Simulation summary

According to DFT (PBE), ordered PbS$_{0.5}$Se$_{0.5}$ [P3m1] has an energy of formation of -0.45 eV/atom.
According to PET-OMAD-S (machine-learned potential), Mg7SeTe6 [R-3m] has a volume of 24.9 Å³/atom.
At the Stillinger-Weber (force field) level, HgCd$_2$S$_3$ [I-4m2] ((001) biaxial strain, ε = -2%) shows a lowest optical phonon at the zone centre (negative if imaginary) of 81.56 cm⁻¹.
At the PET-OMat-S (machine-learned potential) level, AlGaIn2N4 [Cm, monoclinic] (+1.6% (001) biaxial strain) shows a volume of 13.7 Å³/atom.
According to DFT (PBE), ordered Sn$_{0.5}$Si$_{0.5}$O$_2$ [P2] has a calculated smallest direct gap of 2.659 eV.
According to DFT-LDA, ordered Zr$_{0.25}$Ti$_{0.75}$O$_2$ [C2/m] (P = 6 GPa) has a volume of 10.4 Å³/atom.
According to DFT (PBEsol), FeTaGe [P-62m] has a density of states within about 0.2 eV of the Fermi level of 0.776 states/eV per atom, a spin polarisation near the Fermi level of -1.70 % and a largest spin moment on one atom of 0.059 μB.
At the DFT (PBE) level, cubic ZnTe ((001) biaxial strain, ε = +0.75%) shows a volume of 29.7 Å³/atom. When unstrained ZnTe (F-43m) is measured, the volume is 28.08 Å³/atom (diffraction).